DFT results

Tl2MoO4 (C2); DD-r2SCANH with spin-orbit coupling; excess of the smallest direct bandgap over the fundamental bandgap at the DD-r2SCANH level: 0.20 eV
triclinic Zr$_7$TiO$_{16}$ (P1); DFT (r2SCAN); volume per atom: 11.4 Å³ per atom
CsPd5BiS2 (I4mm); r2SCAN+rVV10; volume per atom: 20.4 Å³ per atom
α-ZnP2O6 (C2/c); DFT (r2SCAN); optical permittivity ε$_{opt}$: 2.77; wavenumber of the lowest optical phonon at the Γ point: 98 1/cm; top of the phonon spectrum at Γ with the LO–TO correction applied: 1339 1/cm
hexagonal RaBe$_2$O$_3$ (P-62m); DFT (r2SCAN); net magnetization: 0.00 μB per atom
hexagonal YNiAl (P-62m); DFT (r2SCAN); net magnetization: 0.00 μB per atom
orthorhombic NiSi$_3$P$_3$ (Imm2); DFT (r2SCAN); volume per atom: 17.6 Å³ per atom
potarite (PdHg) (P4/mmm); DFT (r2SCAN); degree of current spin polarization (negative when minority-spin dominated): 0.0 %; lowest plasma frequency ω$_p$ along any direction: 5.94 eV; ω$_p$ (maximum over directions): 7.97 eV; resistivity–mean free path product: 12.6 10⁻¹⁶ Ω m²; resistivity × electron MFP, best axis: 9.5 10⁻¹⁶ Ω m²; highest ρλ among the transport axes: 15.0 10⁻¹⁶ Ω m²
cubic MgZnGa$_6$ (Fm-3m); linear response in PBEsol; electron-phonon coupling constant λ: 0.92
Hg2As3F (C2/c); r2SCAN+rVV10 (remark: without LO-TO splitting); highest optical phonon frequency at Γ: 261 1/cm
tetragonal KAlTe$_2$ (I4/mcm); DFT (r2SCAN); volume per atom: 32.7 Å³ per atom
hexagonal BaHg$_3$ (P6$_3$/mmc); DFT (r2SCAN); net magnetization: 0.00 μB per atom
SrCaInN (Cmcm), wavelength: 1064, thickness: 10; DFT (PBEsol); smallest principal value of ħω_p: 0.64 eV; principal plasma energy ratio ħω_p,mid/ħω_p,max: 0.79; spectral reflectance at 1064 nm: 51 %; quasi-static Q$_{LSPR}$ (−ε$_1$/ε$_2$) at 1064 nm: 0.00; L* value: 72; color coordinate a*: -4
orthorhombic NbON (Pca2$_1$); hybrid DFT (HSE06); calculated VBM–CBM gap: 2.33 eV; vs experimental value: NbON (P21/c): band gap = 2.1 eV (film)
orthorhombic CaHSeI (Ima2); DD-RSH-CAM with spin-orbit coupling; calculated VBM–CBM gap: 5.13 eV
CaMg2Ag4 (I4/mmm); DFT (r2SCAN); calculated VBM–CBM gap: 0.00 eV